Computed values

In experiments on Ba2CuTeO6 (I4/m), the volume is 13.50 Å³/atom (diffraction). r2SCAN+rVV10 predicts that Ba₂CuTeO₆ (space group C2/m) has a mean atomic volume of 14.0 Å³ per atom.
r2SCAN meta-GGA predicts that HfNi₂Si₂ (space group I4/mmm) has a mean atomic volume of 13.3 Å³ per atom.
HSE06 hybrid DFT gives TlAg2PO4 (space group I-42m) a mean atomic volume of 15.3 Å³ per atom.
r2SCAN meta-GGA gives LaIrGe3 (space group I4mm) a mean atomic volume of 20.0 Å³ per atom.
r2SCAN+rVV10 gives LiNiScS₃ (space group P6₃22) a mean atomic volume of 16.4 Å³ per atom.
r2SCAN meta-GGA predicts that GdNiC2 (space group Cc) has a mean atomic volume of 12.4 Å³ per atom.
r2SCAN+U gives Li₃Fe₂O₆ (space group Fdd2) a mean atomic volume of 9.1 Å³ per atom.
In experiments on Gd2S3 (Pnma), the volume is 22.06 Å³/atom (293 K, diffraction). DFT (PBE) gives Gd2S3 (space group P42/nmc) a mean atomic volume of 23.2 Å³ per atom.
r2SCAN meta-GGA gives Nb2Ni3Si (space group P63/mmc) a mean atomic volume of 12.9 Å³ per atom.
r2SCAN meta-GGA predicts that LiNi₂O₄ (space group P2/m) has a mean atomic volume of 9.4 Å³ per atom.
HSE06 hybrid DFT predicts that Ba₃Lu₂Hf₃O₁₂ (space group R3) has a mean atomic volume of 14.4 Å³ per atom.
r2SCAN+rVV10 predicts that TlVO2F2 (space group P21/m) has a mean atomic volume of 15.3 Å³ per atom.
r2SCAN meta-GGA gives NaTiVO₄ (space group P2₁/m) a mean atomic volume of 12.1 Å³ per atom.
r2SCAN+rVV10 predicts that EuLuCuSe₃ (space group Cmcm) has a mean atomic volume of 22.8 Å³ per atom.
r2SCAN+D4 gives LaSBr (space group P21/c) a mean atomic volume of 29.7 Å³ per atom.
r2SCAN meta-GGA predicts that Gd2PbGe2 (space group P4/mbm) has a mean atomic volume of 24.5 Å³ per atom.
r2SCAN meta-GGA gives NaLiSe (space group P4/nmm) a mean atomic volume of 19.9 Å³ per atom.
r2SCAN meta-GGA predicts that BaMgZnAs2 (space group P42/mmc) has a mean atomic volume of 24.3 Å³ per atom.
r2SCAN+rVV10 gives CsHg₄BrCl₄ (space group C2/m) a mean atomic volume of 29.3 Å³ per atom.
r2SCAN meta-GGA predicts that Mn3FeIr6 (space group Pmma) has a mean atomic volume of 13.7 Å³ per atom.
r2SCAN+U gives FeSb₂O₃F₂ (space group Cmcm) a mean atomic volume of 17.0 Å³ per atom.
DFT (PBE) gives Sc₁₂Ni₃Zn₄ (space group R3) a mean atomic volume of 20.0 Å³ per atom.
r2SCAN meta-GGA gives Sr₂Fe₄CP₃ (space group Amm2) a mean atomic volume of 16.5 Å³ per atom.
r2SCAN meta-GGA predicts that Hg₅Ga₂Ge₂Se₁₁ (space group P1) has a mean atomic volume of 27.9 Å³ per atom.
r2SCAN+rVV10 gives Ba₃CaAu₂Bi₂ (space group Pn3̄m) (no spin) a mean atomic volume of 33.5 Å³ per atom.
optB86b-vdW predicts that AgSnP₂Se₆ (space group C2) has a mean atomic volume of 25.3 Å³ per atom.
r2SCAN meta-GGA gives V₂Ru₄SiAs (space group P4/mmm) a mean atomic volume of 13.2 Å³ per atom.
r2SCAN meta-GGA predicts that Mn2Ge (space group F-43m) has a mean atomic volume of 16.5 Å³ per atom.
r2SCAN meta-GGA gives NiGa₃ (space group Cmcm) a mean atomic volume of 15.5 Å³ per atom.
r2SCANh gives strontium lutetium oxide (SrLu₂O₄) (space group Fd3̄m) a mean atomic volume of 15.8 Å³ per atom.
DFT (PBE) predicts that MnRu4Si3 (space group Im-3m) has a mean atomic volume of 12.7 Å³ per atom.
DFT (PBE) predicts that NaCaAl4 (space group F-43m) has a mean atomic volume of 21.2 Å³ per atom.